{"formula": "orthorhombic ordered PtGe0.5Si0.5", "sg": "No. 51", "case": "(100) slab, 9.8 Å thick film", "xc": "GGA-PBEsol", "work function φ [eV]": 4.88}
{"formula": "NiAs-type CrSb", "sg": "P63/mmc", "case": "(11-20) surface, 3.9 Å film", "xc": "GGA-PBEsol", "work function φ [eV]": 5.06}
{"formula": "α-elemental iron", "case": "(001) slab, 11.2 Å thick film", "xc": "AM05", "work function φ [eV]": 3.52, "measured": "work function = 4.4 eV ((001) face, approximate value)"}
{"formula": "tetragonal HfCoNiSi2", "sg": "No. 119", "case": "(100) slab, 7.4 Å thick film", "xc": "r²SCAN", "remark": "doubtful: the cells may differ in a second way, such as a distortion that only some of them made, so their differences needn't come from the stated change", "work function φ [eV]": 4.48}
{"formula": "B1 gallium mononitride", "case": "(001) slab, 10.6 Å thick film", "xc": "GGA-PBEsol", "work function φ [eV]": 4.74, "measured": "GaN (P63mc): work function = 4.1 eV"}
{"formula": "trigonal RuCoCu2", "sg": "No. 156", "case": "(11-20) slab, 5.1 Å thick film", "xc": "GGA-PBEsol", "work function φ [eV]": 4.50}
{"formula": "hcp elemental lead", "case": "(10-10) slab, 9.0 Å thick film", "xc": "GGA-PBEsol", "work function φ [eV]": 3.87, "measured": "Pb (Fm-3m): work function = 4 eV (photoelectric)"}
{"formula": "tetragonal CoRhAl2", "sg": "No. 123", "case": "(110) slab, 10.4 Å thick film", "xc": "GGA-PBE", "work function φ [eV]": 4.85}
{"formula": "NiAl", "sg": "Pmmn", "case": "(001) surface, 20.4 Å film", "xc": "GGA-PBE", "work function φ [eV]": 3.85, "measured": "NiAl (Pm-3m): work function = 4.8 eV (single crystal, (110) face)"}
{"formula": "monoclinic ordered Mg0.6Zn0.4O", "sg": "No. 12", "case": "(100) slab, 13.1 Å thick film", "xc": "PBE+D3", "work function φ [eV]": 5.28}
{"formula": "C54 titanium digermanide", "sg": "No. 70", "case": "(010) slab, 8.5 Å thick film", "xc": "LDA", "work function φ [eV]": 4.67}
{"formula": "monoclinic FePdAs2Se2", "sg": "No. 4", "case": "(100) slab, 11.7 Å thick film", "xc": "GGA-PBEsol", "remark": "doubtful", "work function φ [eV]": 4.86}